Compound & Symmetry & Case & Functional & Remark & Result & measured \\
\hline
rhombohedral NaAl2BiO6 & R3 & - & r2SCAN meta-GGA & - & cell volume per atom 10.4 Å³ per atom & - \\
Mg2Cd3HgTe6 & P3m1 & - & r2SCAN meta-GGA & - & cell volume per atom 34.8 Å³ per atom & - \\
tetragonal SrCaMo2O8 & I-4 & - & DFT (PBEsol) & - & ⟨ε_∞⟩ 3.904; n_∞ (orientational average) 1.976; birefringence Δn (n_e − n_o) 0.009 & - \\
monoclinic HfTe2 & C2/m & - & MS2 & - & DOS near E_F (about ±0.4 eV) 0.258 states/eV per atom & - \\
orthorhombic NbTiMo2 & Imm2 & - & HSE06 hybrid DFT & - & DOS near E_F (about ±0.2 eV) 0.626 states/eV per atom; average electron speed at the Fermi level 5.041 10⁵ m/s & - \\
monoclinic BeCdZnTe2Se & C2 & - & PET-OMat-S+D3(BJ) (machine-learned potential) & without LO-TO splitting & highest Γ-point phonon frequency 476 cm⁻¹ & - \\
tetragonal Ni2AuCd & P4/mmm & - & WC & - & DOS near E_F (about ±0.2 eV) 1.028 states/eV per atom; average electron speed at the Fermi level 2.786 10⁵ m/s & - \\
trigonal Sc2PtGa3 & P3m1 & - & HSE06 hybrid DFT & - & calculated band gap 0.00 eV & - \\
tetragonal InVO4 & I41/amd & - & r2SCAN+D3(BJ)-ATM & - & cell volume per atom 12.2 Å³ per atom & InVO4 (Cmcm): volume 13.53 Å³/atom (diffraction) \\
Ru2Co & P63/mmc & - & r2SCAN meta-GGA & doubtful & softest optical mode frequency at q = 0 (negative if unstable) 81.30 cm⁻¹ & - \\
orthorhombic ZrPtAg2 & Cmcm & - & MACE-MPA-0 (machine-learned potential) & - & cell volume per atom 18.2 Å³ per atom & - \\
monoclinic Cu2ZnCdV2O8 & C2/m & - & vdW-DF3-opt2 & - & calculated lowest direct bandgap 1.241 eV & - \\
monoclinic Ba2MgCdZn2Se6 & C2/m & (010)-plane biaxial strain: +0.8% & r2SCAN meta-GGA & - & longest Zn bond length in the first coordination shell 2.510 Å; (010) out-of-plane strain -0.460 % & - \\
trigonal Ti6O & P-31m & under uniaxial strain of -1% in the [11-20] direction & CHGNet 0.3.0 (machine-learned potential) & - & elastic strain energy 0.419 meV atom⁻¹; uniaxial tensile stress (negative in compression) -0.412 GPa & - \\
rhombohedral Yb6NbO12 & R-3 & using the Y6NbO12 cell parameters & r2SCAN meta-GGA & - & nearest-neighbor distance averaged over all atoms 2.123 Å; mean distance between the ytterbium site and the 7 closest atoms 2.332 Å & - \\
Na2H2SSe & Pm & - & DFT (PBEsol) & without LO-TO splitting & highest Γ-point phonon frequency 2500 cm⁻¹ & - \\
monoclinic Ag2Ga2STe3 & C2 & - & DFT (PBEsol) & - & transverse elastic wave velocity in the polycrystal 1.776 km s⁻¹; Debye temperature derived from elastic moduli 197.1 K & - \\
tetragonal AuAg2Zn & P4/mmm & - & DFT-LDA & - & DOS near E_F (about ±0.2 eV) 0.288 states/eV per atom; average electron speed at the Fermi level 11.17 10⁵ m/s & - \\
tetragonal ordered Mg0.8Cd0.2O & I4/m & - & rSCAN & - & calculated lowest direct bandgap 3.956 eV & - \\
SnSi3 & R3m & +1.6% biaxial strain in the (0001) plane & SevenNet-l3i5 (machine-learned potential) & - & cell volume per atom 24.5 Å³ per atom & - \\
B19 WIr & - & - & DFT-LDA & - & DOS near E_F (about ±0.2 eV) 0.618 states/eV per atom; average electron speed at the Fermi level 5.856 10⁵ m/s & - \\
orthorhombic ZrAu & Pmma & - & DFT (PBEsol) & - & e-ph coupling constant 0.659; electron mean free path at 300 K 2.826 nm & - \\
tetragonal V2Ir3Sn & P4/mmm & - & HSE06 hybrid DFT & - & cell volume per atom 14.5 Å³ per atom & - \\
orthorhombic TiPdGe & Pnma & - & r2SCAN meta-GGA & - & heat of formation -0.75 eV/atom & - \\
monoclinic Ga3GeCN3 & Pm & - & r2SCAN meta-GGA & - & mean distance between the germanium site and the 4 closest atoms 1.915 Å & - \\
orthorhombic Au2SnSSe2 & Cmc21 & using the Ag2SnSSe2 cell parameters & r2SCAN0 & doubtful & calculated lowest direct bandgap 1.136 eV & - \\
cubic Cd6TiO8 & Fm-3m & - & DFT (PBEsol) & - & calculated band gap 0.19 eV & - \\
monoclinic In2Ga2BNP4 & Cm & - & HSE06 hybrid DFT & - & average Ga nearest-neighbor distance 2.210 Å; average In nearest-neighbor distance 2.371 Å & - \\
Pd6GeSi2 & P-6 & - & DFT (PBEsol) & - & heat of formation -0.72 eV/atom & - \\
hexagonal MgZr3 & P63/mmc & - & SG4 & - & heat of formation 0.04 eV/atom & - \\
monoclinic Rb2AlGaSiGe & Cm & - & PET-MAD-S 1.6 (machine-learned potential) & - & transverse elastic wave velocity in the polycrystal 2.667 km s⁻¹; Debye temperature derived from elastic moduli 282.8 K & - \\
tetragonal K2CdSnS4 & I-4 & pressurized to 0.5 GPa & r2SCAN meta-GGA & without LO-TO splitting & highest Γ-point phonon frequency 357 cm⁻¹ & - \\